formula	space group	system	method	remark	result	measured
Cd2UP2O10	C2/m, No. 12	-	PBEsol+U	without LO-TO splitting	maximum zone-center phonon frequency (no LO-TO splitting) 1057 cm⁻¹	-
Zn2MgBa	R3m, No. 160	-	PET-MAD-S 1.6 (machine-learned potential)	-	formation energy from the elements -0.16 eV/atom	-
InCr	Fd-3m, No. 227	-	r2SCAN meta-GGA	-	total magnetic moment per atom 0.00 Bohr magnetons per atom	-
2H-tungsten diselenide	-	sheared by +2.25% between the [11-20] and [1-100] axes	rev-vdW-DF2	doubtful	me* 0.48 m0	-
Sn2ZnSr	Cmcm, No. 63	-	r2SCAN meta-GGA	-	formation energy from the elements -0.45 eV/atom	-
Cr3Ir	Pm-3n	+3% biaxial strain in the (001) plane	AM05	-	volume 12.5 Å³/atom	unstrained Cr3Ir (Pm-3n): volume = 12.85 Å³/atom (diffraction)
CdSn2Pb2S5	R3m, No. 160	fixed Pb2Sn2ZnS5 cell	vdW-DF-cx	-	average DOS within approximately ±0.2 eV of the Fermi level 0.018 states/eV per atom	-
Ge4S2SeTe	R3m	R3m order with 40% unlike pairs	r2SCAN meta-GGA	-	unit-cell edge length a 3.908 Å; c-axis length 42.51 Å; density ρ 4.973 g/cc; average nearest-neighbor distance 2.616 Å	-